DFT results

With r²SCAN, we obtain for FeTi3 (Immm, #71) a bulk modulus K of 120 GPa.

Calculations on Mn3O2F4 (P4_2/mnm, #136) with r2SCAN+U yield a bulk modulus K of 104 GPa.

With r2SCAN+rVV10, we obtain for Mg2BaLi2Si2 (R-3m, #166) a bulk modulus K of 43 GPa.

With r²SCAN, we obtain for Zn2GeO4 (Pnma, #62) a bulk modulus K of 67 GPa. As measured, Zn2GeO4 (R-3) has a bulk modulus of 117.8 GPa (powder, 295 K, synchrotron X-ray diffraction in a diamond anvil cell).

Calculations on BaMg8Zn4 (I4/mmm) with r²SCAN yield a bulk modulus K of 44 GPa.

Calculations on Gd2Sb (I4/mmm, #139) with r2SCAN+rVV10 yield a bulk modulus K of 63 GPa.

With r²SCAN, we obtain for CoFeHo (Imma, #74) a bulk modulus K of 111 GPa.

Calculations on SnMn (P6/mmm, #191) with r²SCAN yield a bulk modulus K of 63 GPa.